Computed values

α-trisilicon tetranitride by GFN1-xTB (tight binding) → theoretical minimum vertical band gap 5.237 eV [expt.: optical gap 5.6 eV (powder, diffuse reflectance edge)]
Hg8Se2Te3S3 (Pm) by MACE-MPA-0 (machine-learned potential) → bulk modulus B0 39 GPa
ZnSnS2 (P-6m2) by rev-vdW-DF2 → cell volume per atom 27.6 Å3/atom
wurtzite beryllium monoxide (P63mc, No. 186), +3.6% biaxial strain in the (0001) plane, other dimensions held by HSE06 hybrid DFT → theoretical minimum vertical band gap 8.489 eV [expt.: unstrained BeO (P63mc): band gap 10.6 eV]
trigonal Ti2Nb3CrN6 (P3m1, No. 156), +1% uniaxial strain along [11-20] by GGA-PBEsol → DOS near EF (about ±0.4 eV) 0.434 states/eV per atom, spin polarisation of the electronic states near the Fermi level -0.72 %, largest local magnetic moment (spin contribution) 2.186 Bohr magnetons, energy relative to the unstrained structure 1.148 meV atom⁻¹, uniaxial stress σ (positive in tension) 3.746 GPa
hexagonal copper(II) sulphide (P63mc, No. 186), at 12 GPa by GGA-PBEsol → lattice parameter a 3.411 Å, lattice parameter c 12.07 Å, calculated density 5.220 g/cm^3, average nearest-neighbor distance 2.140 Å, average of the 4 shortest interatomic distances from the Cu site 2.152 Å [expt.: CuS (P63/mmc) at ambient pressure: density 4.68 g/cm³]
rhombohedral Cs2BiPb3 (R-3m, No. 166) by revPBE → ΔHf -0.30 eV per atom
trigonal Ga2NAs (P3m1, No. 156), +2% uniaxial strain along [11-20] by GGA-PBE → avg. transverse strain εT -0.527 %
tetragonal ordered W0.5Mo0.5O3 (P4mm, No. 99) by DFT-LDA → ΔHf -2.38 eV per atom
hexagonal LaCeCu2Sn2 (P-6m2, No. 187) by GGA-PBEsol → cell volume per atom 23.1 Å3/atom
orthorhombic titanium monosilicide (Cmmm, No. 65) by DFT-LDA → DOS near EF (about ±0.2 eV) 0.528 states/eV per atom, Fermi-surface average of vF 4.472 10⁵ m/s
Na3Bi (Fm-3m) by MACE-MPA-0 (machine-learned potential) → lowest ω_opt(Γ) (< 0 if imaginary) 69.74 cm-1